Computed values

With SevenNet-0 (machine-learned potential), we obtain for ordered Ta0.5Nb0.5C (Imm2, No. 44) (remark: without LO-TO splitting) a highest zone-center phonon of 531 cm⁻¹. Calculations on ordered Ga0.75Al0.25As0.75Sb0.25 (Pmm2, No. 25) with GFN1-xTB (tight binding) (remark: without LO-TO splitting) yield a highest zone-center phonon of 349 cm⁻¹. With MACE-MPA-0 (machine-learned potential), we obtain for GaAlS3 (Cm, No. 8) (remark: without LO-TO splitting) a highest zone-center phonon of 447 cm⁻¹. Calculations on SnGe4SiN8 (R3m) with PET-OMAD-S (machine-learned potential) (remark: without LO-TO splitting) yield a highest zone-center phonon of 905 cm⁻¹. Calculations on NbMn2Al (Fm-3m) (on the lattice of VMn2Al) with DFT (PBEsol) (remark: without LO-TO splitting) yield a highest zone-center phonon of 403 cm⁻¹. Calculations on dhcp Al (at p = 1.5 GPa) with r2SCAN meta-GGA (remark: without LO-TO splitting) yield a highest zone-center phonon of 359 cm⁻¹. With r2SCAN meta-GGA, we obtain for RbMg2AsSe (I-4m2, No. 119) (-1.5% biaxial strain parallel to (001)) (remark: without LO-TO splitting) a highest zone-center phonon of 331 cm⁻¹. With PET-OMat-S (machine-learned potential), we obtain for PbSnTe2 (R-3m, No. 166) (remark: without LO-TO splitting) a highest zone-center phonon of 104 cm⁻¹. As measured, Pb0.5Sn0.5Te (alloy, cubic rocksalt, Fm-3m) has a highest zone-centre phonon of 41.13 cm⁻¹ (300 K, inelastic neutron scattering). With PET-OMAD-S (machine-learned potential), we obtain for Zr2TiN3 (P2/m, No. 10) (remark: without LO-TO splitting) a highest zone-center phonon of 604 cm⁻¹. With PET-OMAD-S (machine-learned potential), we obtain for ordered Mg0.5Zn0.5O (P-6m2, No. 187) (uniaxial [0001] strain of +0.8%) (remark: without LO-TO splitting) a highest zone-center phonon of 512 cm⁻¹. With PET-MAD-S 1.6 (machine-learned potential), we obtain for rock-salt SnP (Fm-3m) (+4.5% uniaxial strain along [001], other dimensions held) (remark: without LO-TO splitting) a highest zone-center phonon of 104 cm⁻¹. Calculations on SnCSi2S8 (P3m1, No. 156) with SevenNet-l3i5 (machine-learned potential) (remark: without LO-TO splitting) yield a highest zone-center phonon of 781 cm⁻¹. With DFT-LDA, we obtain for B1 PbTe (+1.6% biaxial strain parallel to (111)) (remark: without LO-TO splitting) a highest zone-center phonon of 49 cm⁻¹. When unstrained PbTe (rocksalt, Fm-3m) is measured, the highest zone-centre phonon is 31.46 cm⁻¹ (296 K, inelastic neutron scattering). With PET-MAD-S 1.6+D3(BJ) (machine-learned potential), we obtain for HfNF (F-43m) (remark: without LO-TO splitting) a highest zone-center phonon of 568 cm⁻¹. With DFT (PBE), we obtain for InAlAsSb (R3m) (remark: without LO-TO splitting) a highest zone-center phonon of 331 cm⁻¹. Calculations on ordered Ga0.75Al0.25 (P4/mmm, No. 123) with DFT (PBEsol) (remark: without LO-TO splitting) yield a highest zone-center phonon of 237 cm⁻¹.